Calculated properties

At the GGA-PBEsol level, B3As2Sb (space group Imm2, no. 44) (+1.2% biaxial strain in the (010) plane) (remark: doubtful) shows a static εr of 10.9. According to HSE, ScCu2InO4 (space group P-3m1, no. 164) has a calculated band-gap energy of 2.11 eV. At the vdW-DF3-opt2 level, K2AgSbO4 (space group I-4) (-1% biaxial strain in the (001) plane) shows a strain energy per atom of 0.923 meV per atom and a mean in-plane stress σ∥ (positive = tensile) of -0.720 GPa. According to rSCAN, VHf2NbC4 (space group Pmmm, no. 47) has a DOS near EF (about ±0.2 eV) of 0.377 states/eV per atom. According to AM05, Pt3Cu2 (space group P-3m1, no. 164) (remark: doubtful: it includes the strain energy of another functional's geometry) has a ΔHf of -0.10 eV/atom. According to Stillinger-Weber (force field), CdHgSeTe (space group Pm, no. 6) has an atomic volume of 30.8 Å³/atom. At the PBE0-1/3 level, CaMgAsBr (space group P4/nmm) shows a calculated lowest direct bandgap of 3.420 eV. According to EAM (force field), TaW4Mo (space group Cmm2, no. 35) (remark: without LO-TO splitting) has an ω_max(Γ) of 241 cm⁻¹. According to optB88-vdW, PtRh4Ti5 (space group P4/mmm, no. 123) has a ΔHf of -0.77 eV/atom. At the r2SCAN+D3(BJ) level, Hf2PtSe4Te2 (space group Cm, no. 8) (remark: doubtful) shows an effective mass of electrons of 1.55 m0. At the PET-MAD-S 1.6 (machine-learned potential) level, Ag2InGaO4 (space group P-6m2, no. 187) shows a B0 of 134 GPa. Experimentally, TiSi2 (Fddd) has a = 4.8, b = 8.268, c = 8.552 Å (diffraction, on the paper's own axes). Experimentally, unstrained TiSi2 (Fddd) has a density of 4.07 g/cm³. According to r²SCAN, C54 titanium disilicide (-1% biaxial strain in the (010) plane) has a lattice constant a of 4.734 Å, a b-axis lattice constant of 8.243 Å, a unit-cell parameter c of 8.433 Å, a density of 4.200 g/cm³, a mean distance to the closest neighbouring atom of 2.505 Å and a shortest Ti nearest-neighbour distance of 2.522 Å. At the HSE03+SOC level, LaPtP (space group P-6m2, no. 187) shows a calculated band-gap energy of 0.00 eV. At the DFT-LDA level, Ag2ZnTiTe4 (space group I-4, no. 82) shows a lowest zone-center optical phonon frequency (negative if imaginary) of 31.38 cm⁻¹. In experiments on CuInS2 (I-42d), the thermal conductivity is 0.037 W/(cm K) (chalcopyrite). At the GGA-PBEsol level, chalcopyrite copper indium disulfide shows a lowest zone-center optical phonon frequency (negative if imaginary) of 72.39 cm⁻¹, an average κL at 300 K of 11.77 W m⁻¹ K⁻¹, a phonon thermal conductivity perpendicular to the c-axis at 300 K of 11.55 W m⁻¹ K⁻¹, a c-axis phonon thermal conductivity κph at T = 300 K of 12.21 W m⁻¹ K⁻¹ and an average κL at 300 K (isotopically pure) of 11.84 W m⁻¹ K⁻¹. According to vdW-DF3-opt1, Pd5Ag (space group P4/mmm, no. 123) has a DOS near EF (about ±0.2 eV) of 1.717 states/eV per atom. According to r²SCAN, MgZn2O3 (space group I4/mmm) (at 4.5 GPa) has an average κL at 300 K of 18.66 W m⁻¹ K⁻¹, a phonon thermal conductivity perpendicular to the c-axis at 300 K of 20.40 W m⁻¹ K⁻¹ and an average κL at 300 K (isotopically pure) of 19.02 W m⁻¹ K⁻¹. According to GGA-PBEsol, CuSn (space group P21/m) has a ΔHf of -0.01 eV/atom. According to GGA-PBEsol, Mg2GaBiO6 (space group R3, no. 146) has an effective mass of electrons of 0.33 m0. At the rev-vdW-DF2 level, Y2HfAs3 (space group P-3m1, no. 164) (on the lattice of Y2HfP3) shows a DOS near EF (about ±0.2 eV) of 0.262 states/eV per atom. According to r2SCAN+D3(BJ), Ba6InGaO10 (space group I-42m, no. 121) (+3% biaxial strain in the (001) plane) has a calculated band-gap energy of 0.00 eV. At the r²SCAN level, In3AlP2Sb2 (space group Pm) shows a calculated band-gap energy of 0.35 eV. At the BEEF-vdW level, TlInZnSiTe4 (space group I222, no. 23) shows an atomic volume of 32.6 Å³/atom. According to r²SCAN, MgScInSi (space group Pmmm, no. 47) (on the lattice of MgScInAl) has a bulk resistivity at room temperature of 21.4 μΩ·cm.